Calculations on Ni2Ta in I4/mmm, no. 139 with PBEsol yield a DOS within ~0.2 eV of E_F of 0.441 states/eV per atom and a mean Fermi velocity ⟨v_F⟩ of 4.172 10⁵ m/s.
With PBE, we obtain for GaInN2 in Cm, no. 8 (+3% axial strain in the [100] direction) (remark: doubtful: the gap is so narrow that the bands may be inverted) a hole effective mass m_h* harmonically averaged over directions of 0.095 m₀.
Calculations on HfO8Si2Zr in I-4, no. 82 (-2% axial strain in the [001] direction) with PBEsol (remark: doubtful) yield an electron band mass of 6.26 m₀.
Calculations on Ge3Se3SnTe in Pm, no. 6 (applied [100]–[010] shear of +1.8%) with PBE (remark: doubtful: the gap is so narrow that the bands may be inverted) yield an electron band mass of 0.27 m₀.
Calculations on S3SeSnZr in P3m1, no. 156 with HSE06@PBE yield a computed smallest direct gap of 2.199 eV.
Calculations on BFeNi in Fmmm, no. 69 (biaxially strained by -1.5% in the (100) plane) with RPBE yield a DOS within ~0.2 eV of E_F of 0.743 states/eV per atom, a spin polarization around the Fermi energy of -18.80 % and a largest single-site spin moment (m_max) of 1.811 μ_B.
Calculations on Si11Sn in C2, no. 5 with GW (G0W0@PBE) yield a computed band gap of 1.0 eV.
With PBE, we obtain for a two-dimensional structure of S2Zr an ionization energy of 6.5 eV.
With SevenNet-0 (machine-learned potential), we obtain for HfSe2 in P21/c a cell volume per atom of 23 Å^3/atom.
Calculations on Pb2ZrNbO6 in P4mm (+2.4% biaxial strain in the (001) plane) with PBE (remark: doubtful: the average over energy may be far from the value at the Fermi level itself, and can even change the other way) yield a DOS within ~0.2 eV of E_F of 0.323 states/eV per atom.
With PBEsol, we obtain for LaVGe4 in F222 a DOS within ~0.2 eV of E_F of 0.666 states/eV per atom, a spin polarization around the Fermi energy of -12.01 % and a largest single-site spin moment (m_max) of 0.745 μ_B.
With HSE06@PBE, we obtain for InGaS2 in P3m1 a computed band gap of 1.8 eV.
Calculations on CoF6K2Pt in P4/mmm, no. 123 with r²SCAN (remark: doubtful: it includes the strain energy of another functional's geometry) yield an E_f of -2.1 eV per atom.
With PBEsol, we obtain for Co7Si6Ti4 in Im-3m, no. 229 an E_f of -0.8 eV per atom.
With PBEsol, we obtain for AuBiF4 in Cmmm, no. 65 a lowest optical-branch frequency at the BZ center (negative for an imaginary mode) of -240.5 cm⁻¹.
With WC, we obtain for a two-dimensional structure of InS (+4.5% uniaxial strain along the shortest lattice vector) a strain-induced change in total energy of 10.39 meV atom⁻¹ and a 2D uniaxial stress σ (positive in tension) of 2.203 N/m.
With HSE06, we obtain for NaNbO3 in R3m, no. 160 (biaxially strained by +0.75% in the (0001) plane) a computed smallest direct gap of 4.879 eV. In the lab, unstrained NaNbO3 (Pbcm) shows a smallest direct gap of 4.45 eV (295 K, spectroscopic ellipsometry).
Calculations on ilmenite NiO3Ti with PBEsol yield a cell volume per atom of 10 Å^3/atom. Experimentally, NiO3Ti (R-3) has a volume of 10.08 Å³/atom (diffraction).
Calculations on Cd2KO3Rb in R-3m, no. 166 (pressure: 3 GPa) with HSE06 yield a computed smallest direct gap of 0.212 eV.
Calculations on HfZr in P-6m2, no. 187 (biaxially strained by -3% in the (0001) plane) with TPSS yield a DOS within ~0.2 eV of E_F of 0.982 states/eV per atom and a mean Fermi velocity ⟨v_F⟩ of 3.165 10⁵ m/s.
With PBE+D3(BJ), we obtain for BiLiO2 in P4mm, no. 99 (biaxially strained by +4.5% in the (100) plane) a lattice parameter c of 3.712 angstrom, a mass per unit volume of 7.220 g/cm3, an average nearest-neighbor distance of 2.041 angstrom, a shortest Li–X distance (X in the first shell) of 1.936 angstrom, a first-shell Li bond distance (max.) of 2.063 angstrom and an out-of-plane strain ε_⊥ for the (100) orientation of -5.266 %.
Calculations on Pd6GeSi2 in P-6 (+1.5% biaxial strain in the (0001) plane) with PBEsol yield a strain-induced change in total energy of 2.537 meV atom⁻¹ and a mean in-plane stress σ_∥ (positive = tensile) of 1.732 GPa.
With PBE, we obtain for O2Ru in Pa-3, no. 205 (pressure: 3 GPa) a DOS within ~0.4 eV of E_F of 0.523 states/eV per atom and an enthalpy difference with respect to the rutile structure of 55.25 meV atom⁻¹.
Calculations on orthorhombic tridymite (O2Si) in C222_1, no. 20 (+1.2% axial strain in the [100] direction) with PBE yield a static k value of 4. Experimentally, unstrained O2Si (phase not stated) has a static permittivity of 3.9.
With r²SCAN, we obtain for CSi in P-6m2, no. 187 (remark: doubtful: it includes the strain energy of another functional's geometry) an E_f of 1.1 eV per atom. In the lab, CSi (phase not stated) shows a formation enthalpy of -15 kcal/mol (298 K).
With rev-vdW-DF2, we obtain for MoTe4W in P-6m2, no. 187 a computed band gap of 0.7 eV.
Calculations on InAlO3 in P63/mmc with PBE yield a static k value of 11.
With PET-OMat-S (machine-learned potential), we obtain for CdMg2Se4Zn in Pm, no. 6 an E_f of -0.9 eV per atom.
Calculations on rutile-type F2Ni with r2SCAN+rVV10 yield a largest single-site spin moment (m_max) of 1.739 μ_B. Experiment gives it an ordered moment of 2 μB (tetragonal, for Ni, 23 K).
Calculations on NbReS2Se2 in P-6m2, no. 187 (biaxially strained by +3% in the (0001) plane) with PBE+D3(BJ) yield a DOS within ~0.2 eV of E_F of 0.710 states/eV per atom, a strain-induced change in total energy of 23.14 meV atom⁻¹ and a mean in-plane stress σ_∥ (positive = tensile) of 6.280 GPa.
With PBE, we obtain for ZrPbSi2O8 in Pmmm (at 5 GPa) a first-shell Pb bond distance (max.) of 2.126 angstrom and a volume change of -2.611 %.
Calculations on BaCl6Cs2Pb in P4/mmm, no. 123 with PBE yield a cell volume per atom of 41 Å^3/atom.